Computed values

When ordered TaMoS2.5Se1.5 (Pm) is calculated with PBE+D3(BJ), the E_f is -0.9 eV per atom. We ran r2SCAN on NbTa2TiC4 (P2/m) (remark: doubtful: it includes the strain energy of another functional's geometry) and found that its E_f is -0.8 eV per atom. When NbRuSr2O6 (I4/m) is calculated with PBEsol, the E_f is -2.5 eV per atom. When a 2D sheet of 3R-WS2 (1 layer thick) is calculated with PBE+D3(BJ), the E_f is -0.8 eV per atom. We ran r2SCAN on YAl3N4 (I4/mmm) (remark: doubtful: it includes the strain energy of another functional's geometry) and found that its E_f is -1.3 eV per atom. We ran PET-OMAD-S (machine-learned potential) on a sheet of TiW2SSe5 and found that its E_f is -0.8 eV per atom. When AgLi2Sb (Cmcm) is calculated with SCAN (remark: doubtful: it includes the strain energy of another functional's geometry), the E_f is -0.5 eV per atom. When Tl3SiF7 (P4/mbm) is calculated with r2SCAN, the E_f is -2.7 eV per atom. When a 2D sheet of ZnSiCS (R3m) (1 layer thick) is calculated with vdW-DF-C09 (remark: doubtful: it includes the strain energy of another functional's geometry), the E_f is 0.4 eV per atom. When Mg3Li2Au (P-3m1) is calculated with PBEsol, the E_f is -0.3 eV per atom. We ran MACE-MPA-0 (machine-learned potential) on ZrHf2C3 (Immm) and found that its E_f is -1.0 eV per atom. When YCl3 (P63/m) is calculated with PBEsol, the E_f is -2.3 eV per atom. Experimentally, YCl3 (C2/m) has a formation enthalpy of -974.3 kJ/mol (298 K). When ordered In3Ga0.5Al1.5BSb6 (P1) is calculated with MACE-MPA-0 (machine-learned potential), the E_f is 0.0 eV per atom. When Pb2SSe (R-3m) is calculated with PET-OMAD-S (machine-learned potential), the E_f is -0.5 eV per atom. We ran revPBE on t-HfO2 (remark: doubtful: it includes the strain energy of another functional's geometry) and found that its E_f is -3.3 eV per atom. Experiment gives HfO2 (phase not stated) a formation enthalpy of -1113.5 kJ/mol (298 K). We ran SCAN on W3TaSe8 (P-6m2) (remark: doubtful: it includes the strain energy of another functional's geometry) and found that its E_f is -0.6 eV per atom. We ran PBE+D3(BJ) on ordered Sn0.5Ge0.5O2 (P-42_1m) (remark: doubtful: it includes the strain energy of another functional's geometry) and found that its E_f is -1.7 eV per atom. We ran PBEsol on Fe3Rh3SiGe2 (P-6) and found that its E_f is -0.3 eV per atom. We ran WC on 2H-GaAs (remark: doubtful: it includes the strain energy of another functional's geometry) and found that its E_f is -0.3 eV per atom. Experiment gives GaAs (F-43m) a formation enthalpy of -71 kJ/mol (298 K, thermochemical tables). When a sheet of orpiment (As2S3) (P21/c) (1 layer) is calculated with r2SCAN+D3(BJ), the E_f is -0.1 eV per atom. When LiAsSe2 (Cc) is calculated with PET-MAD-S 1.6 (machine-learned potential), the E_f is -0.6 eV per atom. When L12 PtNi3 (Pm-3m) is calculated with PET-OMat-S (machine-learned potential), the E_f is -0.1 eV per atom. We ran MACE-MPA-0 (machine-learned potential) on ordered Cs2Na0.5Li1.5SiO4 (P1) and found that its E_f is -2.2 eV per atom. We ran PET-OMat-S (machine-learned potential) on ordered Cd0.5Hg0.5Se (P3m1) and found that its E_f is -0.4 eV per atom. When PdCs2C2 (P-3m1) is calculated with PBE, the E_f is 0.0 eV per atom. When Pt2NiCu9 (P4/mmm) is calculated with SevenNet-0 (machine-learned potential), the E_f is -0.1 eV per atom. We ran r2SCAN on InAgCs2Cl6 double perovskite and found that its E_f is -1.7 eV per atom. When ordered Ga0.2Al0.8As (Imm2) is calculated with PBE (remark: doubtful: it includes the strain energy of another functional's geometry), the E_f is -0.5 eV per atom. When Ti2CN (R-3m) is calculated with r2SCAN, the E_f is -1.5 eV per atom. When Ga2TeSe (P63mc) is calculated with LDA (remark: doubtful: it includes the strain energy of another functional's geometry), the E_f is -0.4 eV per atom. We ran optB86b-vdW on chalcopyrite CuGaSe2 (I-42d) (remark: doubtful: it includes the strain energy of another functional's geometry) and found that its E_f is -0.4 eV per atom. Experimentally, CuGaSe2 (I-42d) has a formation enthalpy of -316.6 kJ/mol. When NiHfGeSi (Pmn2_1) is calculated with PBEsol, the E_f is -0.5 eV per atom.